Within r2SCAN, Ir₃Zr₅ (P6₃/mcm, #193) is found to have a bulk modulus B of 168 GPa.

cubic double perovskite ReCrSr₂O₆ was studied in r2SCAN, where its bulk modulus B equals 188 GPa. Experimentally, it has a bulk modulus of 170 GPa (powder, 295 K, energy-dispersive synchrotron XRD in a diamond anvil cell).

Sm₂Te₃ (Pnma, #62) was studied in r²SCAN+rVV10, where its bulk modulus B equals 57 GPa.

Within r²SCAN+rVV10, In₂S₅ (C2/m, #12) is found to have a bulk modulus B of 23 GPa.

Within r²SCAN+rVV10, Hf7WN8 (Fm-3m) is found to have a bulk modulus B of 297 GPa.

Within r2SCAN, PbPd₃ (Pm-3m, #221) is found to have a bulk modulus B of 146 GPa.

Within r²SCAN+rVV10, MgCdZn2Te4 (I-4) is found to have a bulk modulus B of 46 GPa.

Ho5BTe4 (C2/m) was studied in r2SCAN, where its bulk modulus B equals 64 GPa.

Within r2SCAN, Sn₃Ni₂Ho₃ (Cmcm, #63) is found to have a bulk modulus B of 93 GPa.

Within r²SCAN+rVV10, GaInTe (P3m1, #156) is found to have a bulk modulus B of 35 GPa.

S₈O (Pca2₁, #29) was studied in r2SCAN, where its bulk modulus B equals 6 GPa.

Co₂Rb₆O₇ (P2₁/c, #14) was studied in r²SCAN+U, where its bulk modulus B equals 37 GPa.

HfTaSe (P4/nmm) was studied in r²SCAN+rVV10, where its bulk modulus B equals 79 GPa.

Within r2SCAN, Cd2Ge2AsP3 (C2) is found to have a bulk modulus B of 70 GPa.

Within r²SCAN+U, VScO₄ (P-1, #2) is found to have a bulk modulus B of 87 GPa. As measured, VScO4 (zircon, I41/amd) has a bulk modulus of 178 GPa (300 K, high-pressure powder XRD).

PN₉S (P2₁/c, #14) was studied in r²SCAN+rVV10, where its bulk modulus B equals 10 GPa.

MgK₆O₄ (P6₃mc, #186) was studied in r²SCAN+rVV10, where its bulk modulus B equals 42 GPa.

Within r2SCAN, 1T-NbS₂ (P-3m1, #164) is found to have a bulk modulus B of 35 GPa. When NbS2 (phase not stated) is measured, the bulk modulus is 57 GPa.

Bi₂Sr₃Se₆ (R-3m, #166) was studied in r²SCAN+rVV10, where its bulk modulus B equals 39 GPa.

Within r2SCAN, Na₃OBr (Pm-3m, #221) is found to have a bulk modulus B of 36 GPa. When it is measured, the bulk modulus is 58.6 GPa (cubic).

Ti₅SrO₁₁ (P2₁/c, #14) was studied in r2SCAN, where its bulk modulus B equals 130 GPa.

Within r2SCAN, Ni₂NbB₂ (C2/m, #12) is found to have a bulk modulus B of 261 GPa.

In₂SbAs (P-4m2, #115) was studied in r²SCAN+rVV10, where its bulk modulus B equals 52 GPa.

Ru₂Mg₃O₇ (Cmc2₁, #36) was studied in r2SCAN, where its bulk modulus B equals 182 GPa.